First-principles data

With PBE, we obtain for GeSi3O8 [Immm] a mean atomic volume of 8.5 Å³/atom.
In experiments on unstrained PtSi (Pnma), the volume is 14.79 Å³/atom (diffraction). Calculations on orthorhombic platinum silicide [Pnma] (-1.2% (001) biaxial strain) with SevenNet-l3i5 (machine-learned potential) yield a mean atomic volume of 15.3 Å³/atom.
Calculations on manganese aluminum (MnAl) [Pm-3m] with r2SCAN (remark: doubtful) yield a mean atomic volume of 14.0 Å³/atom.
Calculations on LaLuAl2O6 [P4/mmm] with SevenNet-l3i5 (machine-learned potential) yield a mean atomic volume of 10.5 Å³/atom.
With PBEsol, we obtain for Au4InSb [R3] a mean atomic volume of 19.7 Å³/atom.
With GFN1-xTB (tight binding), we obtain for WMoS2Se2 [P-6m2] (-4.5% (0001) biaxial strain) a mean atomic volume of 16.8 Å³/atom.
With PBE, we obtain for Cd5Ge3H [I4/mcm] a mean atomic volume of 20.6 Å³/atom.
Calculations on Ce2RuAlO6 [P4/mmm] (at 5 GPa) with PET-OMat-S (machine-learned potential) yield a mean atomic volume of 11.3 Å³/atom.
In experiments on Sr (Fm-3m), the volume is 56.32 Å³/atom (diffraction). Calculations on bcc strontium with LDA yield a mean atomic volume of 47.8 Å³/atom.
Calculations on BaCaNb2O6 [P4/mmm] (at 10 GPa) with r2SCAN yield a mean atomic volume of 12.6 Å³/atom.
Experiment gives BaCl2 (Fm-3m) a volume of 32.95 Å³/atom (diffraction). Calculations on cubic barium chloride [Fm-3m] with PET-MAD-S 1.6 (machine-learned potential) yield a mean atomic volume of 32.9 Å³/atom.
With PBE, we obtain for HfGeSiN4 [Cm] a mean atomic volume of 11.4 Å³/atom.
With PBE, we obtain for CuZnAsF [P3m1] (at 6 GPa) a mean atomic volume of 16.3 Å³/atom.
Calculations on Cd3Al [P4/mmm] with SCAN yield a mean atomic volume of 20.2 Å³/atom.
With SevenNet-0 (machine-learned potential), we obtain for LaMnCrIr2As12 [P-1] a mean atomic volume of 18.6 Å³/atom.
Calculations on TiF2Cl2 [Cmmm] (+0.5% biaxial strain in the (010) plane) with r2SCAN+D3(BJ) yield a mean atomic volume of 22.7 Å³/atom.
Calculations on In3GaSe2S2 [R3m] with MACE-MPA-0+D3(BJ) (machine-learned potential) yield a mean atomic volume of 27.2 Å³/atom.
With PBEsol, we obtain for Cd3SeTe2 [C2] (-1.5% biaxial strain in the (001) plane) a mean atomic volume of 28.1 Å³/atom.
Calculations on Fe7Co [P2/m] (-1% uniaxial strain along [010]) with PBEsol yield a mean atomic volume of 10.9 Å³/atom.
With PBE, we obtain for Ir2Pd4Ge2Si [Pm] a mean atomic volume of 15.3 Å³/atom.
Calculations on TaWMo2C4 [P-6m2] with PBEsol yield a mean atomic volume of 12.1 Å³/atom.
Calculations on NiHg4 [Im-3m] (at 3 GPa) with PBEsol yield a mean atomic volume of 21.0 Å³/atom.
Calculations on Al2GeGa5 [P3m1] with PET-MAD-S 1.6 (machine-learned potential) yield a mean atomic volume of 21.8 Å³/atom.
As measured, AgZn (Pm-3m) has a volume of 15.72 Å³/atom (diffraction). With LDA, we obtain for beta′-AgZn a mean atomic volume of 14.6 Å³/atom.
Calculations on Fe5NiO8 [R-3m] (+0.75% (10-10) biaxial strain) with PBE (remark: not the ground state; doubtful: the run may have ended in a false, metastable or unconverged electronic or spin state) yield a mean atomic volume of 10.0 Å³/atom.
Calculations on W6Mo [R-3] (+3% (0001) biaxial strain) with r2SCAN yield a mean atomic volume of 16.6 Å³/atom.
Calculations on PtCu5 [C2/m] (+1% uniaxial strain along [001]) with PBEsol yield a mean atomic volume of 12.1 Å³/atom.
Calculations on Zn2SeTe [P3m1] with PBEsol yield a mean atomic volume of 25.2 Å³/atom.
Calculations on Sn3C2Ge [P6_3mc] with revTPSS yield a mean atomic volume of 19.8 Å³/atom.
Calculations on Cd2Zn3S5 [R3m] (-1% (11-20) biaxial strain) with Stillinger-Weber (force field) yield a mean atomic volume of 21.4 Å³/atom.
In experiments on unstrained AgCl (Fm-3m), the volume is 21.33 Å³/atom (diffraction). With PBEsol+D3, we obtain for NaCl-type silver chloride (-1.5% strain applied along the [110] axis) a mean atomic volume of 19.6 Å³/atom.
Calculations on Ga7AlN8 [P3m1] with MACE-MPA-0 (machine-learned potential) yield a mean atomic volume of 11.6 Å³/atom.